First-principles data

Compound & Symmetry & Case & Theory & Remark & Result & experiment \\
\hline
LiSbO2 & P4mm & +1.6% uniaxial strain along [110], other dimensions held & LDA & - & energy relative to the unstrained structure 2.288 meV atom⁻¹; applied uniaxial stress (σ > 0 for tension) 3.497 GPa & - \\
Pb$_{3}$S$_{2}$Se$_{2}$Zn & Cm, no. 8 & - & r2SCAN & - & average of the 4 shortest interatomic distances from the Pb site 2.911 Å & - \\
PbSr & Cmcm, no. 63 & - & LAK & - & density of states N(E) averaged over approximately E$_{F}$ ± 0.2 eV 0.401 states/eV per atom; average v$_{F}$ 4.625 10⁵ m/s & - \\
Hf2TiS3Se3 & - & sheet, +1% biaxial strain in its plane & PBE & without LO-TO splitting & top zone-centre optical mode 310 cm-1 & - \\
GeBiSbTe4 & - & 2D slab & PBEsol & - & average electron effective mass 0.09 mₑ & - \\
NbO$_{4}$V & Cmmm, no. 65 & - & SCAN & - & density of states N(E) averaged over approximately E$_{F}$ ± 0.2 eV 0.381 states/eV per atom; maximum spin magnetic moment on a single atom 1.645 μ_B & - \\
MoO$_{6}$W$_{2}$ & - & 2D form & PBEsol & - & mean nearest-neighbor separation 2.021 Å; thickness between the outermost atoms 2.446 Å; a 2.804 Å; unit-cell parameter b 14.57 Å; average of the 3 shortest interatomic distances from the O site 2.028 Å & - \\
AuLiS & Fddd, no. 70 & +3% biaxial strain in the (100) plane & PBE & - & energy relative to the unstrained structure 5.459 meV atom⁻¹; average of the two in-plane principal stresses (tension taken as positive) 1.565 GPa & - \\
Mo$_{4}$S$_{3}$Se$_{5}$ & P3m1, no. 156 & +1.6% biaxial strain in the (0001) plane, other dimensions held & PBE0@PBE & - & computed direct gap E$_{g}$,dir 2.188 eV & - \\
wurtzite AlN & P63mc & +1.6% uniaxial strain along [0001] & PET-OMat-S (machine-learned potential) & - & volume 10.7 A^3/atom & unstrained AlN (P63mc): volume = 10.43 Å³/atom (diffraction) \\
N$_{2}$VW & P$\bar{3}$m1, no. 164 & - & PBE & - & enthalpy of formation -0.67 eV atom⁻¹ & - \\
CoNi & R-3m & - & PET-OMat-S (machine-learned potential) & - & relative energy E$_{rel}$ (reference: P2/m structure) 6.36 meV atom⁻¹ & - \\
Y3Mn4Ga4 & Immm & - & PBE & - & computed lowest unoccupied minus highest occupied band energy on the Brillouin-zone sampling grid (can exceed the band gap, 0 if smaller than 0.1 eV) 0.00 eV & - \\
Al$_{6}$O$_{15}$V$_{4}$ & P1, no. 1 & - & PBE+U & - & computed lowest unoccupied minus highest occupied band energy on the Brillouin-zone sampling grid (can exceed the band gap, 0 if smaller than 0.1 eV) 1.98 eV & - \\
CsMnCl$_{3}$ (caesium manganese chloride) & R3m, no. 160 & - & B3LYP & - & computed E$_{gap}$ 4.67 eV & - \\
CrF$_{5}$Mn & C2/c, no. 15 & - & PBE+U & - & maximum spin magnetic moment on a single atom 4.680 μ_B & - \\
rock-salt AlAs & Fm-3m & - & PET-MAD-S 1.6 (machine-learned potential) & - & volume 18.3 A^3/atom & AlAs (F-43m): volume = 22.67 Å³/atom (diffraction) \\
Ge$_{7}$Sn$_{5}$ & Cm, no. 8 & - & PBEsol & - & enthalpy of formation 0.09 eV atom⁻¹ & - \\
NiWO4 & P2/c & +0.75% biaxial strain in the (001) plane & PW91 & - & average electron effective mass 1.01 mₑ & - \\
B2 NiAl & Pm-3m & +0.75% biaxial strain in the (001) plane & PBEsol & - & computed E$_{gap}$ 0.00 eV & unstrained NiAl (CsCl structure, Pm-3m): band gap = 0 eV (metallic, no gap) \\
O$_{4}$SiSn & Imm2, no. 44 & - & MACE-MPA-0+D3(BJ) (machine-learned potential) & without LO-TO splitting & top zone-centre optical mode 1034 cm-1 & - \\
MoPZr & P$\bar{6}$2m, no. 189 & -0.8% biaxial strain in the (0001) plane & PBEsol & - & computed E$_{gap}$ 0.00 eV & - \\
Ba$_{2}$O$_{6}$PbSn & P4/mmm, no. 123 & +1% biaxial strain in the (001) plane & SevenNet-l3i5 (machine-learned potential) & - & energy relative to the unstrained structure 2.358 meV atom⁻¹; average of the two in-plane principal stresses (tension taken as positive) 2.373 GPa & - \\
CoNb$_{3}$S$_{6}$ & P6$_{3}$22, no. 182 & +1.5% biaxial strain in the (0001) plane & LDA & - & density of states N(E) averaged over approximately E$_{F}$ ± 0.4 eV 0.519 states/eV per atom & - \\